First-principles data

BiIn2SbO8 (Immm, orthorhombic) | LDA | theoretical band gap: 0.00 eV
orthorhombic silicon disulfide, -4.5% (010) biaxial strain | SevenNet-0+D3(BJ) (machine-learned potential) | volume: 22.6 Å³/atom [experimental value: unstrained SiS2 (Ibam): volume = 24.96 Å³/atom (diffraction)]